Relaxed structures from a DFT study of Mn on Sb's site in Sb2Te3 (R-3m)

They can include metastable forms and reference structures, such as a clean host or a free molecule. Learned potentials proposed many of the starting structures, and made any amorphous part.

A periodic cell (MnSb19Te30, charge +4, net moment 2 μB), relaxed in HSE06:
50
Lattice="10.7161 -3.7122 0 -4.2864 2.4748 -10.3073 0 14.8487 0" pbc="T T T"
Te -0.008 9.883 -10.289
Te 2.192 13.679 -10.282
Te 0.091 2.402 -10.225
Te 4.213 2.434 -10.221
Mn 2.138 1.212 -8.518
Sb 4.277 12.394 -8.369
Sb 6.356 1.207 -8.316
Sb -0.008 4.877 -8.337
Sb 4.248 4.901 -8.26
Sb -2.139 8.636 -8.32
Sb 2.116 8.624 -8.297
Sb 6.429 8.699 -8.306
Sb -2.122 16.079 -8.314
Sb -0.011 12.373 -8.24
Te 4.199 0.006 -6.785
Te 2.094 3.618 -6.766
Te 0.062 14.864 -6.758
Te -0.039 7.405 -6.65
Te -2.13 3.675 -6.625
Te 6.371 3.713 -6.615
Te 4.265 7.418 -6.639
Te -2.156 11.134 -6.611
Te 6.41 11.133 -6.637
Te 2.133 11.166 -6.639
Te 6.474 -1.228 -3.743
Te 0.07 2.485 -3.655
Te 4.304 2.498 -3.652
Te 8.566 2.488 -3.682
Te 6.443 6.228 -3.663
Te 4.311 9.908 -3.704
Te 8.618 9.919 -3.695
Te 2.181 13.611 -3.682
Te 2.113 6.229 -3.61
Te 0.021 9.915 -3.621
Sb 6.463 8.689 -2.075
Sb 4.328 12.39 -2.085
Sb 8.588 -2.472 -1.993
Sb 2.166 1.242 -2.022
Sb 6.424 1.259 -2.045
Sb -0.012 5.013 -1.963
Sb 8.573 4.981 -1.96
Sb 4.264 4.988 -1.864
Sb 2.122 8.668 -1.903
Sb 0.02 12.355 -1.911
Te 0.001 0.037 -0.002
Te 6.404 3.709 -0.007
Te 2.126 3.762 -0.022
Te 0.004 7.442 -0.036
Te 8.587 7.401 -0.017
Te 2.155 11.159 -0.007

A periodic cell (MnSb19Te30, charge +2), relaxed in HSE06:
50
Lattice="10.7161 -3.7122 0 -4.2864 2.4748 -10.3073 0 14.8487 0" pbc="T T T"
Te -2.172 6.209 -10.289
Te 2.125 6.164 -10.29
Te 6.419 6.215 -10.281
Te -0.014 9.885 -10.296
Te 0.174 2.344 -10.159
Te 2.154 13.827 -10.166
Te 4.043 2.378 -10.141
Mn 2.118 1.205 -8.644
Sb 0.052 12.391 -8.362
Sb 4.259 12.406 -8.378
Sb -2.138 16.12 -8.377
Sb 6.332 1.23 -8.318
Sb -0.023 4.884 -8.311
Sb 4.242 4.892 -8.268
Sb 2.143 8.64 -8.281
Sb -2.131 8.669 -8.275
Sb 6.441 8.719 -8.289
Te 3.963 0.151 -6.972
Te 2.081 3.356 -6.968
Te 0.28 14.996 -7.004
Te 2.118 11.19 -6.664
Te -2.211 3.692 -6.642
Te 6.394 3.719 -6.624
Te -0.022 7.426 -6.602
Te 4.265 7.484 -6.612
Te -2.128 11.222 -6.617
Te 6.426 11.195 -6.642
Te 6.413 -1.222 -3.747
Te 6.421 6.175 -3.655
Te 0.005 9.872 -3.655
Te 4.288 9.887 -3.711
Te 8.614 9.875 -3.741
Te 2.203 13.59 -3.694
Te 0.033 2.495 -3.609
Te 4.265 2.531 -3.639
Te 8.567 2.453 -3.638
Te 2.112 6.2 -3.574
Sb 6.451 8.623 -2.102
Sb 8.569 -2.477 -2.048
Sb 2.149 1.26 -2.023
Sb 6.404 1.274 -2.019
Sb 0.021 12.371 -1.992
Sb 4.323 12.388 -2.046
Sb 0.029 5.039 -1.91
Sb 8.581 4.973 -1.943
Sb 2.128 8.688 -1.904
Sb 4.257 4.965 -1.836
Te 10.682 -3.681 -0.013
Te 8.56 7.423 -0.013
Te 2.128 11.171 -0.01

A periodic cell (MnSb19Te30, charge -2), relaxed in HSE06:
50
Lattice="10.7161 -3.7122 0 -4.2864 2.4748 -10.3073 0 14.8487 0" pbc="T T T"
Te -2.146 6.227 -10.295
Te 2.144 6.193 -10.301
Te -4.282 9.93 -10.301
Te 0.179 2.385 -10.169
Te 4.111 2.392 -10.173
Te 2.166 13.81 -10.208
Mn 2.115 1.221 -8.569
Sb 0.035 12.435 -8.354
Sb 4.276 12.445 -8.374
Sb 6.343 1.223 -8.333
Sb 0.02 4.876 -8.32
Sb 4.241 4.898 -8.315
Sb -2.121 8.663 -8.314
Sb 2.158 8.66 -8.327
Sb 6.454 8.73 -8.319
Sb -2.061 16.09 -8.349
Te 3.981 0.177 -6.997
Te 2.118 3.36 -7.016
Te 0.247 14.989 -6.983
Te 6.398 3.714 -6.655
Te 4.248 7.439 -6.661
Te 2.144 11.209 -6.679
Te 6.435 11.192 -6.659
Te -2.149 3.698 -6.646
Te 0.004 7.439 -6.639
Te -2.129 11.228 -6.641
Te 6.451 -1.222 -3.681
Te 8.604 9.916 -3.675
Te 2.182 13.65 -3.65
Te 0.071 2.5 -3.567
Te 4.314 2.491 -3.621
Te 8.593 2.462 -3.618
Te 2.096 6.159 -3.578
Te 6.437 6.224 -3.608
Te 0.016 9.888 -3.644
Te 4.3 9.905 -3.645
Sb 6.445 1.247 -1.966
Sb 2.184 1.253 -1.953
Sb 6.408 8.713 -1.998
Sb -0.02 12.395 -1.989
Sb 4.315 12.415 -1.985
Sb 8.604 -2.478 -1.914
Sb -0.029 4.976 -1.874
Sb 4.231 4.975 -1.86
Sb 8.54 4.993 -1.906
Sb 2.087 8.668 -1.904
Te 0.002 0.023 -0.045
Te 4.288 7.418 -0.017
Te 8.581 7.43 -0.022
Te 2.14 11.162 -0.011

A periodic cell (MnSb19Te30, charge +4, net moment 4 μB), relaxed in HSE06:
50
Lattice="10.7161 -3.7122 0 -4.2864 2.4748 -10.3073 0 14.8487 0" pbc="T T T"
Te -0.007 9.886 -10.3
Te -2.13 13.626 -10.305
Te 2.181 13.66 -10.283
Te 0.092 2.402 -10.234
Te 4.224 2.442 -10.246
Mn 2.134 1.213 -8.52
Sb 4.276 12.392 -8.38
Sb 6.364 1.206 -8.308
Sb -0.005 4.882 -8.342
Sb 4.242 4.913 -8.275
Sb -2.146 8.643 -8.309
Sb 2.118 8.637 -8.28
Sb 6.435 8.699 -8.304
Sb -0.01 12.382 -8.256
Sb -2.129 16.073 -8.307
Te 4.183 0.015 -6.798
Te 2.092 3.618 -6.776
Te 0.047 14.858 -6.749
Te -2.137 3.677 -6.625
Te 6.371 3.712 -6.616
Te -0.042 7.405 -6.648
Te 4.26 7.42 -6.637
Te -2.161 11.131 -6.612
Te 6.411 11.129 -6.635
Te 2.136 11.161 -6.639
Te 6.47 -1.225 -3.734
Te 8.571 2.485 -3.673
Te 6.446 6.218 -3.666
Te 4.316 9.904 -3.704
Te 8.623 9.907 -3.696
Te 2.181 13.612 -3.68
Te 0.062 2.491 -3.642
Te 4.298 2.499 -3.644
Te 2.128 6.229 -3.614
Te 0.021 9.918 -3.625
Sb 6.464 8.678 -2.061
Sb 4.33 12.39 -2.086
Sb 8.586 -2.467 -2
Sb 2.161 1.248 -2.007
Sb 6.427 1.265 -2.008
Sb -0.006 5.012 -1.951
Sb 8.585 4.973 -1.968
Sb 4.267 4.987 -1.888
Sb 2.141 8.668 -1.906
Sb 0.021 12.367 -1.925
Te 10.713 -3.678 -0.004
Te 6.407 3.704 -0.004
Te 2.123 3.756 -0.027
Te 0.006 7.445 -0.033
Te 8.584 7.405 -0.016

A periodic cell (MnSb19Te30, charge +2, net moment 2 μB), relaxed in HSE06:
50
Lattice="10.7161 -3.7122 0 -4.2864 2.4748 -10.3073 0 14.8487 0" pbc="T T T"
Te 4.225 2.449 -10.257
Te 2.133 6.165 -10.298
Te -0.008 9.891 -10.302
Te 2.161 13.667 -10.28
Te 0.078 2.416 -10.24
Mn 2.126 1.22 -8.52
Sb 4.281 12.409 -8.356
Sb 6.369 1.222 -8.326
Sb 0.004 4.895 -8.318
Sb 4.249 4.916 -8.305
Sb 2.141 8.646 -8.324
Sb -2.149 8.655 -8.302
Sb 6.438 8.683 -8.297
Sb 0.01 12.4 -8.306
Sb -2.104 16.068 -8.348
Te 4.194 0.036 -6.786
Te 2.1 3.608 -6.78
Te 0.048 14.877 -6.777
Te 6.413 11.131 -6.66
Te 2.134 11.159 -6.663
Te -2.145 3.678 -6.646
Te 6.374 3.698 -6.63
Te -0.027 7.413 -6.649
Te 4.251 7.426 -6.647
Te -2.182 11.15 -6.628
Te 6.464 -1.219 -3.724
Te 6.439 6.187 -3.653
Te 4.32 9.903 -3.684
Te 8.616 9.902 -3.684
Te 0.059 2.48 -3.637
Te 4.29 2.501 -3.621
Te 8.581 2.485 -3.644
Te 2.16 6.199 -3.613
Te -0.001 9.89 -3.622
Te 2.169 13.625 -3.648
Sb 8.595 -2.466 -2.016
Sb 2.147 1.258 -1.958
Sb 6.442 1.262 -2.004
Sb 6.458 8.661 -2.029
Sb 4.319 12.375 -2.048
Sb 0.003 5.003 -1.919
Sb 4.267 4.99 -1.899
Sb 8.565 4.964 -1.93
Sb 2.147 8.668 -1.939
Sb 0.01 12.365 -1.944
Te 10.702 -3.688 -0.021
Te 2.129 3.754 -0.015
Te 0.014 7.43 -0.024
Te 8.563 7.41 -0.013
Te 2.153 11.152 -0.014

A periodic cell (MnSb19Te30, charge -2, net moment 6 μB), relaxed in HSE06:
50
Lattice="10.7161 -3.7122 0 -4.2864 2.4748 -10.3073 0 14.8487 0" pbc="T T T"
Te 0.057 2.432 -10.283
Te 4.223 2.449 -10.268
Te -2.145 6.197 -10.293
Te 2.158 6.179 -10.299
Te -4.282 9.902 -10.295
Te 0.006 9.903 -10.299
Te 2.143 13.691 -10.306
Mn 2.117 1.208 -8.473
Sb 6.45 8.678 -8.352
Sb 0.022 12.417 -8.353
Sb 4.279 12.411 -8.359
Sb -2.098 16.068 -8.361
Sb 6.379 1.216 -8.324
Sb 0.026 4.896 -8.321
Sb 4.266 4.917 -8.322
Sb -2.124 8.659 -8.325
Sb 2.159 8.657 -8.344
Te 4.182 0.059 -6.786
Te 2.126 3.573 -6.808
Te 0.039 14.893 -6.79
Te -2.161 3.711 -6.664
Te 6.416 3.713 -6.66
Te -0.005 7.424 -6.667
Te 4.271 7.43 -6.68
Te -2.146 11.176 -6.668
Te 2.123 11.172 -6.677
Te 6.401 11.163 -6.7
Te 6.438 -1.232 -3.687
Te 4.296 9.877 -3.654
Te 8.594 9.911 -3.659
Te 0.024 2.491 -3.613
Te 4.317 2.488 -3.609
Te 8.597 2.464 -3.62
Te 2.158 6.171 -3.576
Te 6.452 6.166 -3.626
Te 0.028 9.876 -3.639
Te 2.153 13.628 -3.65
Sb 8.563 -2.464 -1.969
Sb 6.43 1.246 -1.969
Sb 6.434 8.662 -1.983
Sb -0.006 12.389 -1.987
Sb 4.292 12.383 -2
Sb 2.143 1.265 -1.933
Sb -0.023 4.951 -1.888
Sb 4.269 4.964 -1.903
Sb 8.575 4.959 -1.927
Sb 2.124 8.651 -1.939
Te -0.01 0.015 -0.031
Te 8.571 7.428 -0.011
Te 2.137 11.153 -0.012

A periodic cell (MnSb19Te30, net moment 4 μB), relaxed in DD-RSH-CAM:
50
Lattice="10.7161 -3.7122 0 -4.2864 2.4748 -10.3073 0 14.8487 0" pbc="T T T"
Te 0.051 2.437 -10.263
Te -2.144 6.202 -10.306
Te 4.236 2.452 -10.242
Mn 2.145 1.244 -8.439
Sb 6.371 1.215 -8.288
Sb 0.014 4.918 -8.277
Sb 4.239 4.92 -8.278
Sb -2.161 8.656 -8.32
Sb 2.125 8.657 -8.326
Sb 6.431 8.679 -8.305
Sb 0 12.399 -8.329
Sb 4.293 12.399 -8.342
Sb -2.093 16.073 -8.333
Te 4.221 0.019 -6.716
Te 2.11 3.65 -6.708
Te 0.045 14.861 -6.744
Te -2.142 3.701 -6.597
Te 6.408 3.729 -6.595
Te -0.034 7.449 -6.615
Te 4.255 7.454 -6.624
Te 6.403 11.138 -6.64
Te -2.17 11.164 -6.62
Te 2.124 11.178 -6.646
Te 6.448 -1.249 -3.728
Te 8.603 2.446 -3.681
Te 0.04 2.493 -3.658
Te 4.321 2.462 -3.663
Te 6.443 6.152 -3.706
Te 0.014 9.881 -3.679
Te 4.294 9.898 -3.707
Te 8.597 9.905 -3.703
Te 2.17 13.622 -3.697
Te 2.147 6.19 -3.636
Sb 8.59 -2.47 -2.002
Sb 6.448 1.245 -2.008
Sb 2.15 1.256 -1.97
Sb 8.549 4.956 -1.984
Sb 2.128 8.671 -1.953
Sb 6.438 8.673 -2.004
Sb 0.008 12.389 -1.993
Sb 4.296 12.377 -2.028
Sb 0.01 4.974 -1.928
Sb 4.29 4.964 -1.943
Te 0.008 0.019 -0.022
Te 6.433 3.699 -0.005
Te -0.001 7.433 -0.009
Te 4.287 7.411 -0.008
Te 8.561 7.422 -0.028
Te 2.136 11.158 -0.015
Te 6.448 11.163 -0.021

A periodic cell (MnSb19Te30, charge -1, net moment 5 μB), relaxed in DD-RSH-CAM:
50
Lattice="10.7161 -3.7122 0 -4.2864 2.4748 -10.3073 0 14.8487 0" pbc="T T T"
Te 0.036 2.453 -10.284
Te 4.236 2.456 -10.272
Te -2.149 6.197 -10.295
Te 2.15 6.182 -10.301
Te 6.428 6.185 -10.303
Te -0.001 9.898 -10.304
Mn 2.131 1.213 -8.453
Sb -2.1 16.068 -8.353
Sb 6.38 1.22 -8.302
Sb 0.015 4.913 -8.303
Sb 4.254 4.918 -8.307
Sb -2.144 8.666 -8.311
Sb 2.139 8.658 -8.329
Sb 6.443 8.669 -8.327
Sb 0.023 12.411 -8.349
Sb 4.285 12.4 -8.348
Te 2.115 3.609 -6.757
Te 0.028 14.869 -6.755
Te 4.208 0.032 -6.733
Te 4.26 7.436 -6.651
Te 2.123 11.174 -6.65
Te 6.406 11.153 -6.668
Te -2.162 3.708 -6.625
Te 6.408 3.72 -6.615
Te -0.019 7.438 -6.627
Te -2.155 11.176 -6.637
Te 6.447 -1.234 -3.719
Te 8.601 2.458 -3.658
Te 6.448 6.159 -3.667
Te 0.022 9.878 -3.67
Te 4.296 9.891 -3.685
Te 8.601 9.913 -3.682
Te 2.164 13.617 -3.681
Te 0.03 2.499 -3.639
Te 4.324 2.482 -3.628
Te 2.156 6.173 -3.618
Sb 8.592 -2.459 -1.996
Sb 6.445 1.245 -1.984
Sb 8.561 4.961 -1.96
Sb 2.127 8.654 -1.954
Sb 6.439 8.673 -1.991
Sb 0.002 12.385 -1.988
Sb 4.293 12.38 -2.026
Sb 2.153 1.253 -1.946
Sb -0.009 4.957 -1.915
Sb 4.279 4.974 -1.927
Te -0.005 0.012 -0.027
Te 8.563 7.423 -0.016
Te 2.136 11.149 -0.012
Te 6.441 11.184 -0.003

A periodic cell (MnSb19Te30, charge +4), relaxed in DD-RSH-CAM with forces of up to 0.10 eV/Å left:
50
Lattice="10.7161 -3.7122 0 -4.2864 2.4748 -10.3073 0 14.8487 0" pbc="T T T"
Te -2.14 6.196 -10.301
Te 2.126 6.187 -10.291
Te 0.021 9.907 -10.298
Te 2.186 13.746 -10.252
Te 0.193 2.323 -10.178
Te 4.128 2.418 -10.151
Mn 2.135 1.204 -8.617
Sb 4.262 12.373 -8.365
Sb 6.363 1.247 -8.331
Sb -0.013 4.866 -8.303
Sb 4.27 4.922 -8.252
Sb -2.126 8.642 -8.315
Sb 2.112 8.63 -8.271
Sb 6.425 8.714 -8.263
Sb 0.003 12.37 -8.262
Sb -2.128 16.085 -8.298
Te 3.987 0.145 -6.942
Te 2.122 3.388 -6.883
Te 0.223 14.939 -6.871
Te -2.186 3.688 -6.612
Te 6.407 3.731 -6.583
Te -0.058 7.397 -6.599
Te 4.232 7.436 -6.556
Te -2.151 11.152 -6.59
Te 2.121 11.181 -6.594
Te 6.404 11.17 -6.586
Te 6.481 -1.237 -3.735
Te 0.07 2.533 -3.656
Te 4.333 2.509 -3.659
Te 8.59 2.491 -3.672
Te 6.435 6.177 -3.698
Te 4.285 9.847 -3.749
Te 0.006 9.909 -3.658
Te 8.663 9.965 -3.7
Te 2.223 13.595 -3.724
Te 2.05 6.188 -3.571
Sb 6.471 8.635 -2.129
Sb 4.331 12.346 -2.083
Sb 8.59 -2.472 -1.958
Sb 2.144 1.249 -2.043
Sb 6.423 1.267 -2.034
Sb 8.573 4.99 -1.962
Sb 0.04 12.371 -1.954
Sb -0.041 5.01 -1.905
Sb 4.272 4.968 -1.857
Sb 2.112 8.69 -1.908
Te 0.025 0.027 -0.003
Te 10.704 3.737 -0.003
Te 8.578 7.427 -0.019
Te 2.16 11.166 -0.013

A periodic cell (MnSb19Te30, charge +4, net moment 4 μB), relaxed in DD-RSH-CAM:
50
Lattice="10.7161 -3.7122 0 -4.2864 2.4748 -10.3073 0 14.8487 0" pbc="T T T"
Te 0.065 2.423 -10.252
Te 2.178 13.659 -10.293
Te 4.243 2.448 -10.234
Mn 2.142 1.197 -8.432
Sb 6.372 1.211 -8.286
Sb 0.007 4.889 -8.339
Sb 4.237 4.911 -8.271
Sb -2.178 8.655 -8.314
Sb 2.114 8.656 -8.329
Sb 6.412 8.668 -8.304
Sb 4.29 12.408 -8.325
Sb -2.102 16.05 -8.315
Sb -0.031 12.388 -8.239
Te 4.271 -0.021 -6.684
Te 2.081 3.644 -6.734
Te -0.024 7.401 -6.658
Te 0.024 14.851 -6.696
Te -2.09 3.661 -6.606
Te 6.362 3.716 -6.593
Te 4.231 7.437 -6.622
Te -2.224 11.142 -6.597
Te 2.133 11.139 -6.633
Te 6.431 11.102 -6.618
Te 6.491 -1.218 -3.748
Te 0.072 2.496 -3.669
Te 4.293 2.503 -3.663
Te 8.561 2.496 -3.691
Te 2.166 6.215 -3.652
Te 6.414 6.194 -3.707
Te -0.019 9.925 -3.67
Te 4.334 9.913 -3.74
Te 8.637 9.919 -3.718
Te 2.172 13.641 -3.684
Sb 6.465 8.675 -2.064
Sb 4.331 12.363 -2.069
Sb 8.594 -2.472 -1.995
Sb 2.163 1.26 -1.98
Sb 6.437 1.253 -2.031
Sb 0.005 4.988 -1.956
Sb 8.55 4.966 -1.984
Sb 2.131 8.659 -1.965
Sb 0.008 12.366 -1.952
Sb 4.267 5.006 -1.903
Te 10.709 -3.684 -0.003
Te 6.428 3.709 -0.001
Te 2.111 3.759 -0.027
Te 0.024 7.449 -0.034
Te 4.268 7.427 -0.016
Te 8.569 7.422 -0.034
Te 2.174 11.154 0.001

A periodic cell (MnSb19Te30, charge +2), relaxed in DD-RSH-CAM:
50
Lattice="10.7161 -3.7122 0 -4.2864 2.4748 -10.3073 0 14.8487 0" pbc="T T T"
Te -2.174 6.212 -10.291
Te 2.121 6.174 -10.301
Te 6.408 6.212 -10.295
Te -0.012 9.885 -10.3
Te 0.103 2.391 -10.216
Te 2.168 13.725 -10.249
Te 4.061 2.378 -10.131
Mn 2.13 1.217 -8.616
Sb 0.042 12.396 -8.357
Sb 4.259 12.398 -8.368
Sb -2.138 16.111 -8.372
Sb 6.342 1.22 -8.291
Sb -0.02 4.896 -8.31
Sb -2.146 8.67 -8.274
Sb 2.131 8.653 -8.272
Sb 6.436 8.717 -8.278
Sb 4.235 4.911 -8.249
Te 0.284 15.004 -6.96
Te 4.038 0.098 -6.876
Te 2.082 3.444 -6.871
Te -2.185 3.694 -6.61
Te 6.386 3.73 -6.584
Te -0.038 7.439 -6.587
Te 4.263 7.481 -6.575
Te -2.134 11.218 -6.585
Te 2.124 11.187 -6.628
Te 6.429 11.184 -6.615
Te 6.413 -1.225 -3.763
Te 8.632 9.865 -3.76
Te 4.276 2.515 -3.67
Te 8.569 2.462 -3.674
Te 6.422 6.151 -3.703
Te 0.005 9.881 -3.668
Te 4.29 9.867 -3.738
Te 2.185 13.603 -3.71
Te 0.02 2.516 -3.644
Te 2.114 6.209 -3.611
Sb 8.563 -2.476 -2.067
Sb 6.451 8.618 -2.096
Sb 4.313 12.376 -2.062
Sb 2.144 1.262 -2.017
Sb 6.405 1.279 -2.03
Sb 8.571 4.97 -1.962
Sb 0.021 12.37 -1.987
Sb 0.017 5.038 -1.942
Sb 4.265 4.962 -1.877
Sb 2.133 8.687 -1.919
Te 10.697 -3.679 -0.014
Te 8.561 7.418 -0.018
Te 2.132 11.164 -0.004

A periodic cell (MnSb19Te30, charge +2, net moment 4 μB), relaxed in DD-RSH-CAM:
50
Lattice="10.7161 -3.7122 0 -4.2864 2.4748 -10.3073 0 14.8487 0" pbc="T T T"
Te 0.02 2.445 -10.285
Te 4.208 2.464 -10.244
Mn 2.135 1.21 -8.476
Sb 6.363 1.207 -8.294
Sb -0.007 4.91 -8.325
Sb 4.224 4.917 -8.272
Sb -2.166 8.664 -8.318
Sb 2.116 8.669 -8.298
Sb 6.414 8.684 -8.279
Sb -0.003 12.413 -8.307
Sb 4.284 12.404 -8.334
Sb -2.11 16.072 -8.339
Te 4.253 0.003 -6.707
Te 2.081 3.647 -6.737
Te 0.04 14.857 -6.734
Te -2.134 3.689 -6.604
Te 6.374 3.738 -6.584
Te -0.059 7.438 -6.621
Te 4.22 7.449 -6.599
Te 6.418 11.132 -6.615
Te -2.187 11.157 -6.601
Te 2.118 11.178 -6.621
Te 6.46 -1.242 -3.772
Te 0.031 2.52 -3.681
Te 4.297 2.488 -3.685
Te 8.567 2.471 -3.689
Te 6.404 6.156 -3.722
Te 0.002 9.904 -3.677
Te 4.291 9.901 -3.744
Te 8.613 9.909 -3.736
Te 2.178 13.634 -3.714
Te 2.119 6.224 -3.648
Sb 6.451 8.652 -2.072
Sb 4.303 12.376 -2.078
Sb 8.579 -2.458 -2.049
Sb 2.159 1.269 -1.984
Sb 6.426 1.268 -2.026
Sb 8.558 4.975 -1.987
Sb 2.133 8.665 -1.951
Sb 0.009 12.379 -1.992
Sb -0.012 5 -1.941
Sb 4.258 4.976 -1.919
Te 10.702 -3.673 -0.02
Te 2.119 3.748 -0.026
Te 6.418 3.712 -0.03
Te 4.291 7.414 -0.025
Te 8.565 7.427 -0.039
Te -0.006 7.452 -0.035
Te 2.136 11.157 -0.013
Te 6.458 11.169 -0.015

A periodic cell (MnSb19Te30, charge -2), relaxed in DD-RSH-CAM with forces of up to 0.13 eV/Å left:
50
Lattice="10.7161 -3.7122 0 -4.2864 2.4748 -10.3073 0 14.8487 0" pbc="T T T"
Te 2.147 6.202 -10.301
Te 2.171 13.748 -10.261
Te 0.118 2.427 -10.226
Te 4.187 2.431 -10.244
Mn 2.12 1.239 -8.491
Sb 4.285 12.426 -8.373
Sb 6.351 1.216 -8.302
Sb 0.014 4.902 -8.323
Sb 4.228 4.911 -8.295
Sb -2.14 8.671 -8.307
Sb 2.151 8.671 -8.319
Sb 6.447 8.705 -8.311
Sb 0.034 12.437 -8.35
Sb -2.066 16.085 -8.328
Te 4.076 0.101 -6.879
Te 2.097 3.476 -6.875
Te 0.14 14.926 -6.846
Te -2.151 3.712 -6.61
Te 6.393 3.717 -6.612
Te 4.245 7.435 -6.633
Te -0.005 7.451 -6.618
Te -2.142 11.197 -6.628
Te 2.137 11.211 -6.646
Te 6.428 11.18 -6.647
Te 6.444 -1.217 -3.715
Te 4.319 2.493 -3.655
Te 8.599 2.464 -3.652
Te 6.442 6.196 -3.652
Te 0.027 9.889 -3.685
Te 4.302 9.911 -3.677
Te 8.608 9.926 -3.698
Te 2.176 13.644 -3.682
Te 0.077 2.508 -3.628
Te 2.128 6.178 -3.62
Sb 8.601 -2.454 -1.959
Sb 6.44 1.246 -1.98
Sb 6.431 8.718 -1.984
Sb -0.016 12.391 -2.003
Sb 4.297 12.408 -2
Sb 2.194 1.253 -1.939
Sb -0.038 4.955 -1.886
Sb 4.249 4.984 -1.912
Sb 8.555 4.979 -1.941
Sb 2.108 8.657 -1.938
Te 0.002 0.025 -0.04
Te 2.134 3.746 -0.002
Te -0.002 7.442 -0.002
Te 4.287 7.429 -0.004
Te 8.571 7.428 -0.029
Te 2.142 11.165 -0.005

A periodic cell (MnSb19Te30, charge -2, net moment 6 μB), relaxed in DD-RSH-CAM:
50
Lattice="10.7161 -3.7122 0 -4.2864 2.4748 -10.3073 0 14.8487 0" pbc="T T T"
Te 0.05 2.45 -10.283
Te 4.243 2.468 -10.277
Te -2.147 6.208 -10.292
Te 2.154 6.193 -10.301
Te 0.003 9.921 -10.3
Mn 2.126 1.233 -8.453
Sb 4.282 12.418 -8.366
Sb 6.376 1.231 -8.309
Sb 0.02 4.91 -8.324
Sb 4.255 4.931 -8.309
Sb -2.129 8.681 -8.325
Sb 2.147 8.663 -8.328
Sb 6.455 8.698 -8.338
Sb 0.021 12.423 -8.343
Sb -2.094 16.082 -8.337
Te 2.118 3.617 -6.756
Te 4.203 0.054 -6.743
Te 4.265 7.445 -6.655
Te 2.128 11.179 -6.658
Te 6.404 11.167 -6.673
Te 0.027 14.888 -6.746
Te -2.156 3.729 -6.633
Te 6.414 3.735 -6.639
Te -0.019 7.442 -6.643
Te -2.149 11.184 -6.64
Te 6.454 -1.225 -3.713
Te 0.037 2.5 -3.658
Te 8.602 2.473 -3.657
Te 6.444 6.174 -3.67
Te 0.021 9.892 -3.668
Te 4.299 9.894 -3.684
Te 8.602 9.919 -3.68
Te 2.161 13.64 -3.685
Te 4.318 2.498 -3.647
Te 2.158 6.193 -3.611
Sb 8.585 -2.455 -1.965
Sb 6.435 1.249 -1.987
Sb 2.147 1.276 -1.962
Sb 6.433 8.665 -2.004
Sb -0.009 12.396 -1.993
Sb 4.294 12.398 -2.019
Sb -0.012 4.971 -1.911
Sb 4.263 4.978 -1.909
Sb 8.562 4.976 -1.948
Sb 2.116 8.67 -1.937
Te 0.004 0.025 -0.023
Te 10.708 3.728 -0.001
Te 8.571 7.44 -0.016
Te 2.144 11.167 -0.004
Te 6.439 11.209 -0.001

A periodic cell (MnSb19Te30, charge +4, net moment 2 μB), relaxed in DD-RSH-CAM:
50
Lattice="10.7161 -3.7122 0 -4.2864 2.4748 -10.3073 0 14.8487 0" pbc="T T T"
Te 0.063 2.426 -10.259
Te 4.245 2.456 -10.255
Te 0 9.877 -10.295
Te -2.136 13.63 -10.297
Te 2.18 13.651 -10.296
Mn 2.13 1.21 -8.468
Sb 6.37 1.206 -8.288
Sb -0.005 4.909 -8.32
Sb 4.238 4.926 -8.277
Sb -2.165 8.647 -8.305
Sb 2.121 8.65 -8.293
Sb 6.422 8.678 -8.3
Sb -0.019 12.388 -8.272
Sb 4.281 12.393 -8.345
Sb -2.122 16.074 -8.288
Te 4.224 -0.002 -6.726
Te 2.087 3.645 -6.738
Te 0.011 14.844 -6.695
Te -2.14 3.689 -6.591
Te 6.363 3.711 -6.593
Te -0.049 7.419 -6.624
Te 4.258 7.415 -6.61
Te -2.165 11.126 -6.601
Te 6.403 11.123 -6.613
Te 2.128 11.163 -6.623
Te 6.469 -1.224 -3.751
Te 0.06 2.499 -3.677
Te 4.309 2.484 -3.68
Te 8.573 2.481 -3.711
Te 2.147 6.239 -3.654
Te 6.462 6.21 -3.698
Te 0.037 9.902 -3.657
Te 4.318 9.905 -3.721
Te 8.613 9.911 -3.716
Te 2.177 13.623 -3.708
Sb 4.316 12.39 -2.075
Sb 8.594 -2.46 -2.004
Sb 2.162 1.251 -1.999
Sb 6.437 1.255 -2.019
Sb 0.005 4.983 -1.963
Sb 8.581 4.963 -1.99
Sb 6.465 8.671 -2.041
Sb 0.013 12.378 -1.962
Sb 4.273 4.973 -1.934
Sb 2.149 8.661 -1.924
Te -0.002 0.031 -0.007
Te 6.411 3.706 -0.001
Te 2.127 3.754 -0.036
Te 0.015 7.444 -0.024
Te 8.576 7.4 -0.022

A periodic cell (MnSb19Te30, charge +2, net moment 2 μB), relaxed in DD-RSH-CAM:
50
Lattice="10.7161 -3.7122 0 -4.2864 2.4748 -10.3073 0 14.8487 0" pbc="T T T"
Te 0.051 2.437 -10.268
Te 4.23 2.451 -10.259
Te 2.142 6.172 -10.296
Te -0.006 9.893 -10.304
Te 2.157 13.658 -10.289
Mn 2.127 1.214 -8.48
Sb 6.379 1.222 -8.296
Sb 0.006 4.908 -8.304
Sb 4.25 4.924 -8.296
Sb -2.158 8.663 -8.292
Sb 2.139 8.656 -8.321
Sb 6.429 8.675 -8.3
Sb 0.005 12.399 -8.302
Sb 4.288 12.395 -8.332
Sb -2.109 16.065 -8.335
Te 4.217 0.017 -6.729
Te 2.099 3.617 -6.748
Te 0.032 14.867 -6.736
Te -2.143 3.687 -6.617
Te 6.38 3.708 -6.601
Te -0.026 7.42 -6.63
Te 4.245 7.431 -6.624
Te 6.412 11.129 -6.633
Te -2.187 11.155 -6.609
Te 2.129 11.158 -6.634
Te 6.466 -1.219 -3.751
Te 0.048 2.501 -3.661
Te 4.301 2.499 -3.653
Te 8.592 2.483 -3.676
Te 6.441 6.176 -3.687
Te 0.007 9.891 -3.664
Te 4.319 9.894 -3.712
Te 8.62 9.906 -3.718
Te 2.169 13.627 -3.682
Te 2.16 6.194 -3.642
Sb 8.589 -2.466 -2.026
Sb 2.146 1.26 -1.958
Sb 6.445 1.256 -2.012
Sb 8.567 4.959 -1.955
Sb 2.142 8.66 -1.954
Sb 6.459 8.657 -2.035
Sb 0.006 12.371 -1.97
Sb 4.317 12.371 -2.047
Sb -0.002 4.986 -1.928
Sb 4.273 4.982 -1.919
Te 10.707 -3.688 -0.017
Te 2.131 3.747 -0.007
Te 0.015 7.436 -0.014
Te 8.565 7.414 -0.014
Te 2.158 11.156 -0.011
